Calculated properties

According to GGA-PBEsol, Mo1 Ti2 (No. 164) (on the lattice of W2Mo) has a near-Fermi-level density of states (DOS, window half-width ≈ 0.2 eV) of 1.344 states/eV per atom, a ⟨vF⟩ of 2.742 10⁵ m/s, a direction-averaged Drude plasma frequency of 4.970 eV, a free-carrier plasma energy in the ab plane of 4.295 eV, an ωp ∥ c of 6.101 eV and a direction-averaged resistivity scaling figure of merit (ρ0λ) of 7.470 10⁻¹⁶ Ω m².

According to AM05, Ti2 W3 (No. 139) (on the lattice of W3Mo2) has a near-Fermi-level density of states (DOS, window half-width ≈ 0.2 eV) of 1.137 states/eV per atom.

According to GGA-PBEsol, rock salt ZrC (No. 225) has a near-Fermi-level density of states (DOS, window half-width ≈ 0.2 eV) of 0.153 states/eV per atom, a ⟨vF⟩ of 5.603 10⁵ m/s, a direction-averaged Drude plasma frequency of 3.192 eV and a direction-averaged resistivity scaling figure of merit (ρ0λ) of 31.21 10⁻¹⁶ Ω m².

At the GGA-PBEsol level, O3 Sn1 Zn2 (No. 139) shows a near-Fermi-level density of states (DOS, window half-width ≈ 0.2 eV) of 0.129 states/eV per atom.

According to GGA-PBE, Co6 Nb1 Ti1 (No. 187) has a near-Fermi-level density of states (DOS, window half-width ≈ 0.2 eV) of 1.105 states/eV per atom.

According to r2SCAN meta-GGA, V3Co (Pm-3n) (on the lattice of V3Ir) (remark: doubtful) has a near-Fermi-level density of states (DOS, window half-width ≈ 0.2 eV) of 0.725 states/eV per atom and a DOS spin polarization near EF of 21.48 %.

According to GGA-PBEsol, Ga2 Zn3 (No. 166) (on the lattice of Li3Ga2) has a near-Fermi-level density of states (DOS, window half-width ≈ 0.2 eV) of 0.306 states/eV per atom, a direction-averaged Drude plasma frequency of 11.59 eV, a free-carrier plasma energy in the ab plane of 11.30 eV, an ωp ∥ c of 12.15 eV, a direction-averaged resistivity scaling figure of merit (ρ0λ) of 5.747 10⁻¹⁶ Ω m² and an in-plane ρλ product of 5.876 10⁻¹⁶ Ω m².

At the GGA-PBEsol level, Mg1 Pd1 (No. 123) shows a near-Fermi-level density of states (DOS, window half-width ≈ 0.2 eV) of 0.278 states/eV per atom, a ⟨vF⟩ of 9.455 10⁵ m/s, a GH of 41.83 GPa, a polycrystalline Young's modulus (Hill) of 111.1 GPa, a C11 of 159.8 GPa and a C12 of 66.67 GPa.

At the r2SCAN meta-GGA level, fcc Ir (No. 225) shows a near-Fermi-level density of states (DOS, window half-width ≈ 0.2 eV) of 0.867 states/eV per atom, a ⟨vF⟩ of 8.310 10⁵ m/s, a direction-averaged Drude plasma frequency of 10.77 eV and a direction-averaged resistivity scaling figure of merit (ρ0λ) of 3.748 10⁻¹⁶ Ω m². In the lab, Ir (Fm-3m) shows a product of resistivity and mean free path of 3.8 10⁻¹⁶ Ω m² (film, 295 K, by Fuchs' model, Fuchs-Sondheimer fit of resistivity against thickness).

According to RPBE, Cu1 Ir1 Mo2 (No. 25) has a near-Fermi-level density of states (DOS, window half-width ≈ 0.2 eV) of 0.697 states/eV per atom and a ⟨vF⟩ of 3.934 10⁵ m/s.

At the GGA-PBEsol level, C2 Ta1 (No. 191) (on the lattice of TaB2) shows a near-Fermi-level density of states (DOS, window half-width ≈ 0.2 eV) of 0.479 states/eV per atom, a ⟨vF⟩ of 7.956 10⁵ m/s, a direction-averaged Drude plasma frequency of 10.10 eV, a free-carrier plasma energy in the ab plane of 10.30 eV, an ωp ∥ c of 9.695 eV and a direction-averaged resistivity scaling figure of merit (ρ0λ) of 4.342 10⁻¹⁶ Ω m².

According to r2SCAN meta-GGA, N4 Ru1 Zr3 (No. 139) has a near-Fermi-level density of states (DOS, window half-width ≈ 0.2 eV) of 0.415 states/eV per atom, a GH of 113.5 GPa, a polycrystalline Young's modulus (Hill) of 298.1 GPa, a C11 of 498.4 GPa, a C12 of 136.6 GPa and a C13 of 138.6 GPa.

According to r2SCAN meta-GGA, beta-Sn has a near-Fermi-level density of states (DOS, window half-width ≈ 0.2 eV) of 0.442 states/eV per atom, a ⟨vF⟩ of 13.38 10⁵ m/s, a direction-averaged Drude plasma frequency of 9.053 eV, a free-carrier plasma energy in the ab plane of 9.310 eV, an ωp ∥ c of 8.516 eV and a direction-averaged resistivity scaling figure of merit (ρ0λ) of 8.612 10⁻¹⁶ Ω m².

At the r2SCAN meta-GGA level, Al1 Nb1 Ru2 (No. 225) shows a near-Fermi-level density of states (DOS, window half-width ≈ 0.2 eV) of 0.040 states/eV per atom.

According to DFT-LDA, Cl2 Zr1 (No. 225) has a near-Fermi-level density of states (DOS, window half-width ≈ 0.2 eV) of 1.585 states/eV per atom, a ⟨vF⟩ of 1.717 10⁵ m/s, a direction-averaged Drude plasma frequency of 2.884 eV and a direction-averaged resistivity scaling figure of merit (ρ0λ) of 11.38 10⁻¹⁶ Ω m².

According to rev-vdW-DF2, L12 ScAl3 has a near-Fermi-level density of states (DOS, window half-width ≈ 0.2 eV) of 0.311 states/eV per atom.